First-principles data

ScInAl2O6 (R3), neutral In-on-Sc antisite, 40-atom cell | HSEsol | calculated width of the largest electronic gap close to E_F: 5.064 eV | calculated electronic gap between occupied and empty levels: 5.064 eV
tetragonal LaOCl (P4/nmm, No. 129), S_Cl, 1/16 substitution | HSE06 hybrid DFT | calculated width of the largest electronic gap close to E_F: 3.339 eV | calculated electronic gap between occupied and empty levels: 1.775 eV | net spin magnetic moment per cell: 1 μB | highest spin magnetic moment among all atomic sites: 0.704 μB
Al₄SnO₈ (C2/m, No. 12) | PBE0@PBE | calculated width of the largest electronic gap close to E_F: 6.136 eV | calculated electronic gap between occupied and empty levels: 6.136 eV
wurtzite ZnSe (P63mc) | PBE+D3 | calculated width of the largest electronic gap close to E_F: 1.643 eV | calculated electronic gap between occupied and empty levels: 1.643 eV; vs measured: band gap 2.8 eV (wurtzite, 0 K, direct)
elpasolite Cs₂NaInF₆ | WC | calculated width of the largest electronic gap close to E_F: 5.254 eV | calculated electronic gap between occupied and empty levels: 5.254 eV
Bi2S3, sheet | HSE06 hybrid DFT | calculated width of the largest electronic gap close to E_F: 1.733 eV | calculated electronic gap between occupied and empty levels: 1.733 eV
ordered Mg₀.₅Zn₀.₅O (R3m, No. 160), neutral Zn_Mg, in-plane biaxial strain of +3%, (0001) orientation (pseudocubic {111}), 28-atom simulation cell | PBE0@PBE | calculated width of the largest electronic gap close to E_F: 3.824 eV | calculated electronic gap between occupied and empty levels: 3.824 eV; vs measured: Mg0.5Zn0.5O (alloy, P63mc): band gap 4.5 eV (film)
GeSi2N4 (P21/m), C substituting for N (site 1 of 4), 12.5% C | HSE06 hybrid DFT | calculated width of the largest electronic gap close to E_F: 1.655 eV | calculated electronic gap between occupied and empty levels: 0.000 eV
ordered ZnS₀.₈Se₀.₂ (Cm, No. 8), Al_Zn (site 5 of 5), 1/15 substitution | DFT (PBE) | calculated width of the largest electronic gap close to E_F: 1.475 eV | calculated electronic gap between occupied and empty levels: 0.000 eV
trigonal Se | HSE06+D3(BJ) | calculated width of the largest electronic gap close to E_F: 1.159 eV | calculated electronic gap between occupied and empty levels: 1.159 eV; vs measured: band gap 1.8 eV (grey (trigonal))
La2Ti2O7 (Cmc21), N substituting for O (site 2 of 7), 3.57% N | DFT (PBEsol) | calculated width of the largest electronic gap close to E_F: 1.806 eV | calculated electronic gap between occupied and empty levels: 0.461 eV; vs measured: undoped La2Ti2O7 (monoclinic perovskite, P21): band gap 3.8 eV
Sc5Al2N7 (C2/m) | BLYP | calculated width of the largest electronic gap close to E_F: 0.503 eV | calculated electronic gap between occupied and empty levels: 0.503 eV
InSi₂TaO₈ (I-4m2, No. 119) | DFT (PBEsol) | calculated width of the largest electronic gap close to E_F: 3.477 eV | calculated electronic gap between occupied and empty levels: 3.477 eV
Ge₂SiN₄ (P2₁/m, No. 11), O_N (site 2 of 4), 12.5% O doping | DFT-LDA | calculated width of the largest electronic gap close to E_F: 1.431 eV | calculated electronic gap between occupied and empty levels: 0.000 eV
Mg₅ZnO₆ (P2/m, No. 10), F_O (site 1 of 4), 1/12 substitution | DFT (PBE) | calculated width of the largest electronic gap close to E_F: 2.839 eV | calculated electronic gap between occupied and empty levels: 0.000 eV
ordered Cd₀.₅Zn₀.₅Te (R3m, No. 160) | HSE06@PBE | calculated width of the largest electronic gap close to E_F: 1.434 eV | calculated electronic gap between occupied and empty levels: 1.434 eV
Cs2CdPbF6 (Fm-3m) | DFT (PBEsol) | calculated width of the largest electronic gap close to E_F: 3.557 eV | calculated electronic gap between occupied and empty levels: 3.557 eV
InAl₅N₆ (P3m1, No. 156), C_N (site 4 of 6), 16.7% C doping | HSE06 hybrid DFT | calculated width of the largest electronic gap close to E_F: 1.042 eV | calculated electronic gap between occupied and empty levels: 0.000 eV
ZrSn₂S₆, neutral Vac_Sn in a sheet, periodic cell with 27 atoms | SCAN | calculated width of the largest electronic gap close to E_F: 1.196 eV | calculated electronic gap between occupied and empty levels: 1.196 eV
ordered In₀.₅Al₀.₂₅Ga₀.₂₅Te (P3m1, No. 156) | r2SCAN+D3(BJ) | calculated width of the largest electronic gap close to E_F: 0.884 eV | calculated electronic gap between occupied and empty levels: 0.884 eV
ordered Mg₀.₅Cd₀.₅S₀.₂₅Te₀.₇₅ (Pmm2, No. 25) | DFT (PBEsol) | calculated width of the largest electronic gap close to E_F: 1.043 eV | calculated electronic gap between occupied and empty levels: 1.043 eV
La₂YLuO₆ (Pm, No. 6) | DFT (PBEsol) | calculated width of the largest electronic gap close to E_F: 3.862 eV | calculated electronic gap between occupied and empty levels: 3.862 eV
BaS (I4/mmm, No. 139), Sb_S, biaxial ε_∥ = +1% on (001), 12.5% Sb | HSE06 hybrid DFT | calculated width of the largest electronic gap close to E_F: 1.466 eV | calculated electronic gap between occupied and empty levels: 0.000 eV; vs measured: undoped BaS (Fm-3m): band gap 3.81 eV (an indirect gap, at an unstated temperature)
Na₂Te (Pnma, No. 62), Se_Te, 1/8 substitution | PBE0 | calculated width of the largest electronic gap close to E_F: 3.004 eV | calculated electronic gap between occupied and empty levels: 3.004 eV
γ-GaSe | r2SCAN+D3(BJ) | calculated width of the largest electronic gap close to E_F: 1.269 eV | calculated electronic gap between occupied and empty levels: 1.269 eV; vs measured: band gap 2.1 eV (Photoluminescence)
ordered CuIn₀.₅Al₀.₅O₂ (P-3m1, No. 164) | HSE06+D3(BJ) | calculated width of the largest electronic gap close to E_F: 1.997 eV | calculated electronic gap between occupied and empty levels: 1.997 eV
orthorhombic BaCl2 (Pnma), La substituting for Ba, 12.5% La | r2SCAN meta-GGA | calculated width of the largest electronic gap close to E_F: 4.612 eV | calculated electronic gap between occupied and empty levels: 0.444 eV
Al5P3As2 (R3m) | DFT (PBEsol) (remark: doubtful: it relaxed to a cell whose proportions differ from the given one's by over 8%) | calculated width of the largest electronic gap close to E_F: 1.146 eV | calculated electronic gap between occupied and empty levels: 1.146 eV
SbBN2 (P-3m1), neutral N vacancy (next to 3 B), 32-atom cell | rev-vdW-DF2 (remark: doubtful: the moment doesn't fit the electron count, so bands are partly filled on this k-mesh) | calculated width of the largest electronic gap close to E_F: 0.214 eV | calculated electronic gap between occupied and empty levels: 0.000 eV
Na2Mn3O7 (P-1) | PBE0 | calculated width of the largest electronic gap close to E_F: 4.189 eV | calculated electronic gap between occupied and empty levels: 4.189 eV | highest spin magnetic moment among all atomic sites: 2.962 μB
β-PbO (Pbcm), neutral O vacancy, 32-atom cell | HSE06@PBE | calculated width of the largest electronic gap close to E_F: 1.596 eV | calculated electronic gap between occupied and empty levels: 0.980 eV; vs measured: undoped PbO (Pbcm): band gap 2.7 eV (at an unstated temperature)
Ga₄SnO₈ (C2/m, No. 12), Pb_Ga (4-fold site), 1/8 substitution | PBE+D3 | calculated width of the largest electronic gap close to E_F: 0.939 eV | calculated electronic gap between occupied and empty levels: 0.000 eV